Computed values

Crystal & Space group & System & Theory & Atomic volume [A^3/atom] & experiment \\
\hline
YAlTaNbO8 & P2 & - & SevenNet-0 (machine-learned potential) & 11.9 & - \\
rock-salt hafnium nitride & Fm$\bar{3}$m & - & r2SCAN & 11.5 & volume = 11.53 Å³/atom (diffraction) \\
Au2BrF & I41md & - & PBE+D3(BJ) & 22.2 & - \\
Al$_{3}$GaP$_{4}$ & P$\bar{4}$3m & ε$_{biax}$ = +1.6% in the (111) plane & GFN1-xTB (tight binding) & 22.2 & - \\
TaNbO$_{5}$ & Pmn2$_{1}$ & ε$_{biax}$ = +0.8% in the (001) plane & PET-MAD-S 1.6 (machine-learned potential) & 14.0 & - \\
SnGeO4 & Pnc2 & - & r2SCAN & 10.5 & - \\
TiTaAl$_{4}$ & Amm2 & - & PBE & 16.1 & - \\
InAlSb$_{2}$ & P$\bar{4}$m2 & ε$_{biax}$ = -1.5% in the (001) plane & PBE & 32.9 & - \\
Mg$_{3}$CdO$_{4}$ & Pm$\bar{3}$m & at 1.5 GPa & LDA & 10.3 & - \\
B2 ScRu & Pm$\bar{3}$m & - & r2SCAN & 16.4 & volume = 16.43 Å³/atom (diffraction) \\
tetragonal germania & - & uniaxially strained by -1.6% along [100] & PBE & 9.7 & unstrained GeO2 (P42/mnm): volume = 9.20 Å³/atom (diffraction) \\
Ag$_{2}$NiSn & Pm & - & LDA & 15.9 & - \\
In$_{2}$GaAlO$_{6}$ & R3 & ε$_{biax}$ = +0.75% in the (11$\bar{2}$0) plane & PBEsol & 10.7 & - \\
Cu$_{2}$InGaO$_{4}$ & P$\bar{3}$m1 & ε$_{biax}$ = +2.4% in the (0001) plane & MACE-MPA-0 (machine-learned potential) & 13.4 & - \\
Na$_{2}$NdCrSb$_{2}$ & C2/m & - & PBE & 30.3 & - \\
TiMoN$_{2}$ & P$\bar{6}$m2 & ε$_{biax}$ = -3% in the (10$\bar{1}$0) plane & PBEsol & 9.2 & - \\